compound & space group & case & theory & remark & result & observed \\
\hline
K2TeI6 & I4/m & on the lattice of K2TeAt6 & DFT-LDA & - & harmonic average of the effective mass of holes over crystal directions 0.972 m0 & - \\
orthorhombic MgZn₃S₂Se₂ & #35 & - & GGA-PBEsol & - & harmonic average of the effective mass of holes over crystal directions 0.362 m0; GH 26.16 GPa; Young's modulus (Voigt–Reuss–Hill average) 69.36 GPa; Poisson's ratio (Voigt–Reuss–Hill average) 0.326; polycrystalline longitudinal sound velocity 4.878 km s⁻¹ & - \\
rhombohedral yttrium bromide & #148 & - & DFT-LDA & - & harmonic average of the effective mass of holes over crystal directions 0.791 m0; GH 7.23 GPa; Young's modulus (Voigt–Reuss–Hill average) 18.59 GPa; elastic tensor component C11 28.31 GPa; elastic tensor component C12 14.25 GPa & - \\
rhombohedral LaTlTe₂ & #166 & - & WC & - & harmonic average of the effective mass of holes over crystal directions 0.291 m0 & - \\
KNaZn3O4 & Cm & - & GGA-PBEsol & doubtful & harmonic average of the effective mass of holes over crystal directions 1.038 m0 & - \\
orthorhombic CAuClSe & #63 & under biaxial strain of -0.5% in the (010) plane & r²SCAN+D3(BJ) & - & harmonic average of the effective mass of holes over crystal directions 1.120 m0 & - \\
cubic nickel orthosilicate & #227 & pressurized to 10 GPa & GGA-PBEsol & - & harmonic average of the effective mass of holes over crystal directions 1.448 m0; highest spin magnetic moment among all atomic sites 1.545 Bohr magnetons & Ni2SiO4 (Pnma) at ambient pressure: ordered moment 2.03 μB (for Ni, 2 K, neutron powder diffraction) \\
rhombohedral LiSc₂BiO₆ & #146 & under biaxial strain of -1.5% in the (0001) plane & BEEF-vdW & - & harmonic average of the effective mass of holes over crystal directions 2.074 m0; strain energy 4.741 meV atom⁻¹; direction-averaged in-plane stress σip (positive for tension) -3.882 GPa & - \\
monoclinic SbSc₃Se₆ & #11 & - & rev-vdW-DF2 & - & harmonic average of the effective mass of holes over crystal directions 0.609 m0 & - \\
tetragonal ScGeTaO₆ & #102 & - & r2SCAN meta-GGA & - & harmonic average of the effective mass of holes over crystal directions 1.909 m0; GH 114.3 GPa; Young's modulus (Voigt–Reuss–Hill average) 293.2 GPa; elastic tensor component C11 295.3 GPa; elastic tensor component C12 189.2 GPa & - \\
BaPb2Te3 & P-3m1 & +1% biaxial strain in the (0001) plane & GGA-PBEsol & - & harmonic average of the effective mass of holes over crystal directions 0.276 m0; median optical transition energy E_med 2.767 eV; strain energy 1.030 meV atom⁻¹; direction-averaged in-plane stress σip (positive for tension) 0.481 GPa & - \\
monoclinic Ba₂InGaO₅ & #8 & under biaxial strain of +1% in the (001) plane & r2SCAN meta-GGA & - & harmonic average of the effective mass of holes over crystal directions 3.679 m0; strain energy 1.411 meV atom⁻¹; direction-averaged in-plane stress σip (positive for tension) 1.507 GPa & - \\
trigonal SnGe₅Se₅Te & #156 & - & r2SCAN meta-GGA & - & harmonic average of the effective mass of holes over crystal directions 0.454 m0 & - \\
Al4SiO8 & C2/m & - & r2SCAN meta-GGA & - & harmonic average of the effective mass of holes over crystal directions 5.912 m0 & - \\
rhombohedral Cs₃Rb₂AuBiSb & #160 & - & r2SCAN meta-GGA & doubtful & harmonic average of the effective mass of holes over crystal directions 1.027 m0 & - \\
mazorite (Ba₃P₂O₈) & - & - & r2SCAN meta-GGA & doubtful: two programs disagree under PBEsol & harmonic average of the effective mass of holes over crystal directions 2.122 m0 & - \\
tetragonal ordered K₀.₆Na₀.₄Br & #139 & in the K₃In₂Br₅ lattice & r2SCAN meta-GGA & - & harmonic average of the effective mass of holes over crystal directions 1.741 m0 & - \\
CsNaO8BrCl & R3m & - & GGA-PBEsol & doubtful & harmonic average of the effective mass of holes over crystal directions 5.838 m0 & - \\
Lu2CN2O2 & P63/mmc & on the lattice of In2CN2O2 & r2SCAN meta-GGA & - & harmonic average of the effective mass of holes over crystal directions 2.079 m0; GH 30.78 GPa; Young's modulus (Voigt–Reuss–Hill average) 87.14 GPa; elastic tensor component C11 248.8 GPa; elastic tensor component C12 135.7 GPa & - \\
orthorhombic TiSi₂O₆ & #21 & pressurized to 5 GPa & SCAN & - & harmonic average of the effective mass of holes over crystal directions 1.988 m0 & - \\
rhombohedral Y₂SSe₂ & #160 & - & rev-vdW-DF2 & - & harmonic average of the effective mass of holes over crystal directions 0.959 m0; GH 16.64 GPa; Young's modulus (Voigt–Reuss–Hill average) 42.59 GPa; elastic tensor component C11 89.53 GPa; elastic tensor component C12 25.24 GPa & - \\
trigonal HfSn₄Se₁₀ & #164 & under biaxial strain of +0.75% in the (0001) plane & r²SCAN+D3(BJ) & - & harmonic average of the effective mass of holes over crystal directions 0.778 m0; strain energy 1.166 meV atom⁻¹; direction-averaged in-plane stress σip (positive for tension) 0.982 GPa & - \\
Li2HgSnS2Te2 & C2 & - & OFR2 & doubtful & harmonic average of the effective mass of holes over crystal directions 0.375 m0 & - \\
monoclinic C₆H₆N₂O₄S & #9 & shear strain of +2.25% between the [001] and [010] directions & GLLB-SC & doubtful & harmonic average of the effective mass of holes over crystal directions 3.248 m0 & - \\